HISS gives K2Na2TiTe4 (C222) (+2% biaxial strain in the (100) plane, other dimensions held) a computed minimum vertical band gap of 2.626 eV, a strain energy per atom of 1.572 meV/atom and a mean in-plane stress σ∥ (positive = tensile) of 0.290 GPa.

r2SCAN+SOC predicts that In2AlN2Sb (P3m1) has a V/N of 18.8 Å^3/atom.

DFT-LDA gives zinc-blende ZnS (F-43m) a ν (Hill average) of 0.313, a longitudinal sound velocity vl (polycrystalline) of 5.623 km s⁻¹, a transverse acoustic velocity vT in polycrystalline form of 2.936 km s⁻¹ and a Debye temperature ΘD from the average sound velocity of 368.4 K. Experiment gives it a Poisson's ratio of 0.29 (sphalerite, CVD material), a longitudinal speed of sound of 5.4 km/s (from the elastic moduli and density), a transverse speed of sound of 2.56 km/s (sphalerite) and a Debye temperature of 310 K (sphalerite).

PET-OMAD-S (machine-learned potential) predicts that tetragonal In1 Mg2 Y3 (P4/mmm) has a GH of 20.51 GPa, a Young's modulus (Voigt–Reuss–Hill average) of 53.59 GPa, an elastic modulus C11 of 54.67 GPa, an elastic modulus C12 of 43.16 GPa, an elastic modulus C13 of 41.28 GPa and an elastic modulus C33 of 54.90 GPa.

HSE06 hybrid DFT predicts that tetragonal Au1 Ga1 Te2 (I-42d) has a computed band gap of 0.27 eV.

r2SCAN meta-GGA predicts that orthorhombic Ba1 Ge4 Ni2 Ru2 Sr1 (C222) has a computed band gap of 0.00 eV.

rVV10 gives monoclinic Mo1 Se6 Sn1 W1 (Cm) (on the lattice of SnWMoS6) a lowest zone-centre optic mode frequency (negative when imaginary) of 46.40 1/cm.

DFT (PBEsol) gives cubic Al8 Ni1 Pt3 (Pm-3m) a computed band gap of 0.00 eV.

HISS+SOC gives NbV2C (Cmcm) a V/N of 11.5 Å^3/atom.

DFT (PBEsol) gives BaSrAg2Te2F2 (P4mm) a static k value of 14.4.

r2SCAN meta-GGA predicts that tetragonal Au2 Ti1 (I4/mmm) (+2.4% biaxial strain in the (100) plane) has a V/N of 17.0 Å^3/atom. Experimentally, unstrained Au2 Ti1 (I4/mmm) has a volume of 16.74 Å³/atom (diffraction).

DFT (PBEsol) predicts that tetragonal Sc1 Zr3 (P4/mmm) (remark: without LO-TO splitting) has a highest Γ-point phonon frequency of 176 1/cm.